How well do first-principles methods describe SrMn2As2 (P-3m1)?

Lattice constant c: calculated: BEEF-vdW 7.308 Å; LAK 7.374 Å; r2SCANh 7.296 Å; optB88-vdW 7.233 Å; HSE06 7.32 Å; PBE 7.273 Å; HSEsol 7.233 Å; r2SCAN+rVV10 7.24 Å; PBE0 7.315 Å; LDA 7.107 Å; PBEsol 7.175 Å; revPBE 7.334 Å; vdW-DF-cx 7.186 Å; r2SCAN 7.276 Å | expt.: 7.3 Å (trigonal CaAl2Si2-type, 300 K, hexagonal setting, powder XRD Rietveld); 7.24 Å (trigonal, corrugated honeycomb Mn layers, single crystal, 5 K, single-crystal neutron diffraction); 7.315 Å (X-ray diffraction)
Lattice constant a: calculated: r2SCAN 4.293 Å; r2SCAN+rVV10 4.271 Å; vdW-DF2 4.359 Å; revPBE+D3 4.145 Å; LDA 3.997 Å; HSEsol 4.293 Å; BEEF-vdW 4.308 Å; RPBE 4.307 Å; HSE06 4.343 Å; revPBE 4.288 Å; B3LYP 4.389 Å; PBEsol 4.114 Å; PBE0 4.342 Å; PBE 4.221 Å | expt.: 4.306 Å (X-ray diffraction); 4.296 Å (trigonal CaAl2Si2-type, 300 K, hexagonal setting, powder XRD Rietveld)